Simulation summary

CaCd2P2 (P-3m1, No. 164) by PBEsol → volume 21.7 Å³/atom [lab value: volume 22.28 Å³/atom (diffraction)]
rock-salt HfN (Fm-3m) by r2SCAN → volume 11.6 Å³/atom [lab value: volume 11.53 Å³/atom (diffraction)]
vacancy-ordered double perovskite Cs2PtCl6, (001) in-plane biaxial strain of +1.5% by PBEsol → volume 29.9 Å³/atom [lab value: unstrained Cs2PtCl6 (Fm-3m): volume 29.35 Å³/atom (diffraction)]
Cu4SbAs (P4mm), +1% uniaxial strain along [100] by PBEsol → volume 14.9 Å³/atom
InGa2AlO6 (Cm, No. 8), (001) in-plane biaxial strain of +1.6% by SevenNet-l3i5 (machine-learned potential) → volume 11.8 Å³/atom
WMoIrPt (Pmm2, No. 25), -1% uniaxial deformation along [001] by MACE-MPA-0 (machine-learned potential) → volume 15.0 Å³/atom
LuPdIn (P-62m, No. 189), (0001) in-plane biaxial strain of -1% by PBEsol → volume 20.2 Å³/atom
SrAl2ZrO6 (I-42m), at 5 GPa by PET-OMat-S (machine-learned potential) → volume 10.2 Å³/atom
Ru2PtAg (P3m1), at 4 GPa by PBEsol → volume 14.3 Å³/atom
HgIn2Te4 (I-4, No. 82) by LDA → volume 32.9 Å³/atom [lab value: volume 33.81 Å³/atom (diffraction)]
WMo3Se8 (P-6m2), +0.5% uniaxial strain along [1-100] by PBE+D3(BJ) → volume 19.8 Å³/atom
wurtzite SiGe (P63mc) by LDA → volume 20.6 Å³/atom
Cr2MoO9 (P4/mmm), at 10 GPa by AM05 → volume 11.8 Å³/atom
hexagonal Na3Sb (P63/mmc), +1% uniaxial strain along [1-100] by r2SCAN → volume 29.2 Å³/atom [lab value: unstrained Na3Sb (P63/mmc): volume 29.48 Å³/atom (diffraction)]
CuAu-I ordered InGaAs2, (001) in-plane biaxial strain of -0.75% by revPBE → volume 27.0 Å³/atom
ScGa3N4 (Pm-3m, No. 221), (110) in-plane biaxial strain of +0.5% by GFN1-xTB (tight binding) → volume 9.8 Å³/atom